1. YSc2InN4 (P2/m, monoclinic): r2SCAN+D3(BJ) formation energy -1.6 eV atom⁻¹
2. LiNi6Ge4 (R-3m, rhombohedral): PBE a-axis length 5.006 Å, lattice parameter c 19.18 Å
3. beta-silicon nitride (P6_3/m, hexagonal), +1.2% axial strain in the [1-100] direction: PBEsol a-axis length 7.686 Å, lattice parameter c 2.907 Å, theoretical density 3.160 g/cm3, average nearest-neighbor distance ⟨d_NN⟩ 1.740 Å, shortest center-to-vertex distance in the Si coordination polyhedron 1.737 Å, distance from Si to its farthest first-shell neighbor 1.749 Å; vs observed: unstrained Si3N4 (β, P63/m): a = 7.608, c = 2.91 Å, density 3.187 g/cm³ (calculated from lattice constants)
4. BAlN2 (P-4m2, tetragonal), -0.5% equibiaxial strain in (001): PET-OMAD-S (machine-learned potential) E_strain 0.606 meV atom⁻¹, ⟨σ_∥⟩ (tension positive) -2.427 GPa
5. CaCdGeP2 (P6_3mc, hexagonal), -2% axial strain in the [11-20] direction: SevenNet-l3i5 (machine-learned potential) E_strain 1.244 meV atom⁻¹, stress along the uniaxial loading direction (positive for tension) -0.823 GPa
6. Sr2HfPbO6 (C2/m, monoclinic): PBEsol (remark: doubtful) harmonic mean of the directional hole effective masses 2.189 m0
7. HfWO5 (Pm), +3% biaxial strain in the (100) plane: PBE (remark: doubtful) E_strain 15.10 meV atom⁻¹
8. WHf2SiO8 (P2): PBE V/N 11 Å3/atom
9. SrMnC2O6 (R-3m, rhombohedral): PBE+U V/N 13 Å3/atom
10. GeSi5 (P3m1, trigonal): PBE V/N 21 Å3/atom
11. antifluorite sodium sulphide, -1.6% equibiaxial strain in (001): PBE theoretical density 1.878 g/cm3, average nearest-neighbor distance ⟨d_NN⟩ 2.820 Å, shortest center-to-vertex distance in the Na coordination polyhedron 2.820 Å, distance from Na to its farthest first-shell neighbor 2.820 Å, strain perpendicular to the (001) plane 0.956 %; vs observed: unstrained Na2S (Fm-3m): density 1.86 g/cm³ (298 K)
12. NbWSi4 (Amm2, orthorhombic), +1.5% equibiaxial strain in (010): PBEsol mean density of states in a window of roughly ±0.2 eV centred on E_F 0.608 states/eV per atom
13. Zn2HfSnO6 (R3, rhombohedral): PBE (remark: without LO-TO splitting) ω_max(Γ) 691 1/cm
14. PtSn4 (Ccce): PBE V/N 25 Å3/atom; vs observed: volume 23.39 Å³/atom (diffraction)
15. tetrataenite (NiFe), +1% axial strain in the [001] direction: r²SCAN V/N 11 Å3/atom; vs observed: unstrained NiFe (P4/mmm): volume 11.49 Å³/atom (diffraction)
16. Nb2CN (Cmmm, orthorhombic), Cmmm-type ordering: PBE mean density of states in a window of roughly ±0.4 eV centred on E_F 0.399 states/eV per atom